First-principles data

- AlB3N4 [Imm2], at 1 GPa: GFN1-xTB (tight binding) volume 10.7 Å³ per atom
- monoclinic ordered GeS₀.₁₂₅Se₀.₈₇₅ [Pm, monoclinic], [010], [100] shear strain component = +3.6%: PBE0@PBE calculated smallest direct gap 1.832 eV
- monoclinic ordered W₀.₂₅Mo₀.₇₅S₁.₅Se₀.₅ [Cm, monoclinic]: GFN1-xTB (tight binding) (remark: doubtful: it relaxed to a cell whose proportions differ from the given one's by over 8%) lowest optical phonon at the zone centre (negative if imaginary) 19.77 cm⁻¹
- monoclinic Cr₂Sb₂Fe₂O₉ [P2₁/c, monoclinic]: PBE+U magnetic moment 0.00 μB per atom
- HgZnBr4, sheet: DFT (LDA) calculated smallest direct gap 2.156 eV
- monoclinic Ca₅NiCu₄ [P2₁/m, monoclinic]: DFT-PBE lattice constant a 5.830 Å, lattice constant b 4.149 Å, lattice constant c 19.55 Å, β of the conventional cell 94.60 °
- hexagonal ZnSnS₂ [P6̄m2, hexagonal]: rev-vdW-DF2 density 3.732 g/cm³, mean distance to the nearest neighbour 2.433 Å, lattice constant a 3.837 Å, lattice constant c 17.33 Å, mean distance from the Zn site to its 3 nearest neighbours 2.233 Å
- orthorhombic NaTaO3 [Pnma]: DFT-PBE longest distance from Ta to its first shell of neighbours 1.998 Å
- orthorhombic NbMoV₂O₈ [Pmmm, orthorhombic]: DFT-PBE lattice constant a 2.922 Å, lattice constant b 6.670 Å, lattice constant c 6.756 Å, density 5.280 g/cm³, mean distance to the nearest neighbour 1.977 Å, shortest distance from Nb to its first shell of neighbours 1.978 Å
- orthorhombic In₅ScN₆ [Pmm2, orthorhombic]: DFT-PBE formation energy -0.15 eV per atom
- orthorhombic ordered SnS₁.₅Te₀.₅ [Ima2, orthorhombic]: DFT-r2SCAN (remark: doubtful: so small a gap may close between the k-points) calculated band gap 0.02 eV
- rhombohedral Ba₂N (dibarium nitride) [R3̄m, rhombohedral]: r2SCAN+D3(BJ) volume 34.6 Å³ per atom; vs experiment: volume 35.03 Å³/atom (293 K, diffraction)
- trigonal Na₂PdC₂ [P3̄m1, trigonal], (0001) plane strained biaxially by +2%: DFT-PBEsol calculated smallest direct gap 0.765 eV; vs experiment: unstrained Na2PdC2 (P-3m1): smallest direct gap 2.09 eV (powder, diffuse reflectance)
- orthorhombic ordered Hf₀.₅Ti₀.₅Ge [Cmmm, orthorhombic], ε_[010] = +1.5%, uniaxial: vdW-DF-C09 volume 17.4 Å³ per atom
- trigonal Al₄ZrC₄ [P3̄m1, trigonal], at 8 GPa: DFT-r2SCAN lattice constant a 3.297 Å, lattice constant c 21.68 Å, density 4.022 g/cm³, mean distance to the nearest neighbour 2.014 Å, shortest distance from Al to its first shell of neighbours 1.890 Å, longest distance from Al to its first shell of neighbours 2.147 Å; vs experiment: Al4ZrC4 (P-3m1) at ambient pressure: a = 3.325, c = 21.972 Å (X-ray powder diffraction)
- PbGeSi2O8 [C2/m]: GW (G0W0@PBE) calculated band gap 2.70 eV
- In3GaAl2N6 [P3m1], +1% biaxial strain in the (10-10) plane: revTPSS (remark: doubtful: the gap is so narrow that the bands may be crossed or inverted) calculated band gap 0.07 eV
- cubic RbOs₂C₆ [Fd3̄m, cubic]: DFT-PBEsol density of states within about 0.4 eV of the Fermi level 0.358 states/eV per atom
- hcp silver [P6₃/mmc, hexagonal]: EAM (force field) elastic constant C44 22.20 GPa, Poisson's ratio (Hill average) 0.369, longitudinal speed of sound in a polycrystal 3.734 km/s, transverse speed of sound in a polycrystal 1.701 km/s, elastic Debye temperature 221.1 K; vs experiment: Ag (Fm-3m): Poisson's ratio 0.36 (polycrystal, 298 K), transverse speed of sound 1.61 km/s (polycrystal, 295 K), Debye temperature 225 K (compiled low-temperature limit); Ag (phase not stated): longitudinal speed of sound 3.65 km/s (bulk (plate) velocity)
- Fe3MnPtNi [P4mm], -2.25% biaxial strain in the (001) plane: DFT-PBEsol (remark: doubtful) calculated band gap 0.00 eV
- GeSi3 [P2/m], -0.8% biaxial strain in the (100) plane: DFT-r2SCAN lowest optical phonon at the zone centre (negative if imaginary) 88.06 cm⁻¹
- monoclinic TaPtSe₂Te₂ [P2/m, monoclinic]: PBE+D3(BJ) formation energy -0.31 eV per atom
- NaCl-type potassium iodide: GW (G0W0@PBE) calculated smallest direct gap 5.987 eV; vs experiment: band gap 6.2 eV (rocksalt)
- fluorite ceria, (111) plane strained biaxially by -1%: SevenNet-0 (machine-learned potential) energy relative to the unstrained cell 1.728 meV/atom, mean in-plane stress, positive in tension -2.071 GPa